Simulation summary

## In3AlSbAs3 (Pmm2)
DFT-HSE06 results
lowest zone-center optical phonon frequency (negative if imaginary): 53.44 cm⁻¹

## calcium metatantalate (Imm2, orthorhombic)
DFT-PBEsol results
ΔE$_f$: -3.0 eV atom⁻¹

## VPdSi (vanadium palladium silicide) (P6$_3$mc, hexagonal), with the lattice vectors of VCoSi
vdW-DF-cx results
mean density of states in a window of roughly ±0.2 eV centred on E$_F$: 1.044 states/eV per atom

## Ba$_8$Si$_3$GeO$_{16}$ (Pm, monoclinic)
DFT-PBEsol results
electron effective mass m*: 0.49 m_0

## Na$_2$GeSeTe (P2$_1$/m, monoclinic)
DFT-r2SCAN results
lowest zone-center optical phonon frequency (negative if imaginary): 35.84 cm⁻¹

## Pt$_2$Si$_2$S$_5$O (Cm, monoclinic)
rVV10 results
calculated bandgap: 1.2 eV

## rubidium cadmium chloride (P6$_3$/mmc, hexagonal)
DFT-HSE06 results
lattice parameter a: 7.295 Å
lattice parameter c: 6.560 Å
density: 3.342 g cm⁻³
average nearest-neighbour interatomic distance: 2.840 Å
shortest Cl–neighbor distance in the first coordination shell: 2.638 Å
longest Cl–neighbour distance in the first coordination sphere: 2.638 Å

## Mg$_2$Cd$_3$S$_2$Se$_3$ (R3m, rhombohedral)
DFT-r2SCAN results
remark: without LO-TO splitting
ω$_{max}$(Γ): 362 cm⁻¹

## AuTaF6 (P42/mcm)
vdW-DF results
calculated bandgap: 2.0 eV

## PdAgO$_2$ (palladium silver oxide) (Pmmm, orthorhombic), (001)-plane biaxial strain: +1%
DFT-r2SCAN results
lattice parameter a: 3.028 Å
b-axis length: 3.389 Å
lattice parameter c: 5.368 Å
density: 7.426 g cm⁻³
average nearest-neighbour interatomic distance: 2.051 Å
shortest Pd–neighbor distance in the first coordination shell: 2.011 Å

## 1T-titanium ditelluride (P$\bar{3}$m1, trigonal), [1$\bar{1}$00], [11$\bar{2}$0] shear strain component = +1.5%
rVV10 results
mean density of states in a window of roughly ±0.2 eV centred on E$_F$: 0.520 states/eV per atom
Fermi-surface average of v$_F$: 3.706 10⁵ m/s
strain energy: 0.504 meV/atom
shearing stress (τ): 0.404 GPa

## CuPS$_4$ (P$\bar{1}$, triclinic)
r²SCAN+D3(BJ) results
harmonic mean of the directional hole effective masses: 1.778 m_0

## A15 trichromium silicide
HSE12s+SOC results
volume per atom: 11 Å³/atom
observed: volume = 11.81 Å³/atom (diffraction)

## AcAg$_2$BS$_4$ (I222, orthorhombic), -3.6% uniaxial deformation along [100]
DFT-r2SCAN results
longest Ag–neighbour distance in the first coordination sphere: 2.556 Å
average lateral strain: 1.383 %

## germanium(II) oxide (Pca2$_1$, orthorhombic)
r²SCAN+rVV10 results
lattice parameter a: 5.054 Å
b-axis length: 5.269 Å
lattice parameter c: 4.739 Å
density: 4.665 g cm⁻³
average nearest-neighbour interatomic distance: 1.918 Å
Ge–neighbour distance averaged over the 3 closest atoms: 1.936 Å

## K2AgF3 (Immm)
vdW-DF3-opt1 results
volume per atom: 17 Å³/atom